Calculated properties

Sr2LuBiO6 in No. 12 by HSE06 hybrid DFT -> calculated E_gap 3.50 eV
InGa2TeSe2, sheet, +1% uniaxial strain in its plane, at right angles to a shortest lattice vector by HSE06@PBE -> calculated E_gap 1.82 eV
gallium sesquiselenide in No. 62 by rev-vdW-DF2 -> calculated E_gap 0.92 eV [observed: Ga2Se3 (Cc): band gap = 2.28 eV (optical absorption edge)]
KNiGaF6 in No. 149, spiral magnetic structure, 120° turn angle by HSE06 hybrid DFT -> calculated E_gap 6.65 eV
MoPtAl in No. 65 by HSE06 hybrid DFT -> calculated E_gap 0.00 eV
Au2N2C2SO in No. 6 by DSH -> calculated E_gap 3.56 eV
chalcopyrite AgGaSe2 in I-42d, at 4 GPa by r2SCAN meta-GGA -> calculated E_gap 0.99 eV [observed: AgGaSe2 (I-42d) at ambient pressure: band gap = 1.8 eV]
YScTe in No. 129 by GGA-PBEsol -> calculated E_gap 0.00 eV